[PBE+D3(BJ)] HfZrCl8 [P2]: cell parameter a = 6.193 angstrom, cell length b = 7.394 angstrom, lattice constant c = 6.318 angstrom, density = 3.351 g/cc, mean nearest-neighbor separation = 2.386 angstrom, cell angle beta (conventional cell) = 108.6 deg
[PBE] Hf3Ge2 [P4/mbm], +3.6% uniaxial strain along [110], other dimensions held: DOS within ~0.2 eV of EF = 0.707 states/eV per atom
[PBE] CaCrO4 [I41/amd], +1.5% biaxial strain in the (001) plane: total (electronic + ionic) dielectric constant = 9.2
[GFN1-xTB (tight binding)] Al6P5N [P31m]: lowest optical phonon frequency at Γ (imaginary shown as negative) = 97.90 cm^-1
[HSE06@PBE] GeSi7 [I-42m]: theoretical band gap Eg = 1.06 eV
[PBE+D3(BJ)] SbB7P8 [Imm2]: mean atomic volume = 16.4 Å^3/atom
[TPSS] BVC2 [P3m1] (remark: doubtful: it includes the strain energy of another functional's geometry): E_form = 0.39 eV per atom
[PBE] NdCoSi4 [Cmmm]: mean atomic volume = 17.8 Å^3/atom
[LDA] TiPtAl2 [Fm-3m]: theoretical band gap Eg = 0.00 eV
[MACE-MPA-0+D3(BJ) (machine-learned potential)] B3 zinc oxide: K0 = 138 GPa; vs experiment: ZnO (P63mc): bulk modulus = 141.4 GPa
[revPBE] nickel monoaluminide (NiAl) [Amm2], started as Amm2: DOS within ~0.2 eV of EF = 0.508 states/eV per atom
[PBE] HfGe2SiO8 [Pm] (remark: doubtful: it includes the strain energy of another functional's geometry): E_form = -2.26 eV per atom
[LDA] zincblende gallium arsenide, +1.5% uniaxial strain along [110]: mean atomic volume = 22.7 Å^3/atom; vs experiment: unstrained GaAs (F-43m): volume = 22.59 Å³/atom (diffraction)
[HSE06] Ag2Ta4O11 [R-3c], on the lattice of Na2Ta4O11: theoretical band gap Eg = 4.10 eV; vs experiment: unstrained Ag2Ta4O11 (R-3c): band gap = 3.9 eV (powder)
[HSE06@PBE] Sn2SSe [R-3m] (remark: doubtful: the step to a band edge, which was taken from another method's bands, may not hold here): theoretical band gap Eg = 0.28 eV
[PBE+D3(BJ)] La2Ag3Cu3Al4 [Amm2], -0.8% uniaxial strain along [010]: DOS within ~0.4 eV of EF = 0.433 states/eV per atom